Simulation summary

crystal, space group, case, method, result, experimental value
Ir3In2Al, No. 123, +3.6% (001) biaxial strain, DFT-LDA, mean density of states in a window of roughly ±0.2 eV centred on EF 0.350 states/eV per atom, -
Sc2ZrAlC, P4/mmm, -, r2SCAN+SOC, mean density of states in a window of roughly ±0.2 eV centred on EF 0.379 states/eV per atom, -
NbMnFe, No. 74, -, r²SCAN, mean density of states in a window of roughly ±0.2 eV centred on EF 1.194 states/eV per atom, -
MoAs2, C2/m, -0.8% biaxial strain in the (001) plane, GGA-PBEsol, mean density of states in a window of roughly ±0.2 eV centred on EF 0.330 states/eV per atom; elastic strain energy 2.018 meV atom⁻¹; average in-plane stress (tensile positive) -2.537 GPa, -
WVPd4, No. 123, -, HSE, mean density of states in a window of roughly ±0.2 eV centred on EF 0.668 states/eV per atom, -
L12 trinickel aluminide, -, -, r2SCAN+rVV10, mean density of states in a window of roughly ±0.2 eV centred on EF 0.544 states/eV per atom; average Fermi velocity 3.201 10⁵ m/s; spin polarization around the Fermi energy -62.17 %; maximum site-projected spin moment 0.344 μB, "ordered moment = 0.075 μB (cubic Cu3Au type (L1_2), for Ni, magnetisation)"
SrAgIn, Imm2, -2.25% biaxial strain in the (001) plane, DFT-LDA, mean density of states in a window of roughly ±0.2 eV centred on EF 0.638 states/eV per atom, -
CaCu3B, No. 187, -, WC+SOC, mean density of states in a window of roughly ±0.2 eV centred on EF 0.429 states/eV per atom, -
molybdenum monocarbide (MoC), No. 63, -, r2SCAN-L, mean density of states in a window of roughly ±0.2 eV centred on EF 0.518 states/eV per atom; average Fermi velocity 5.611 10⁵ m/s, -
Nb3CuN, No. 221, at the lattice parameters of Nb3AuN, r2SCAN+D3(BJ)-ATM+SOC, mean density of states in a window of roughly ±0.2 eV centred on EF 0.872 states/eV per atom, -
CaIrPd, No. 74, -, HSE, mean density of states in a window of roughly ±0.2 eV centred on EF 0.364 states/eV per atom, -
CaScCu2Pb2, P-3m1, -, optB86b-vdW, mean density of states in a window of roughly ±0.2 eV centred on EF 0.471 states/eV per atom, -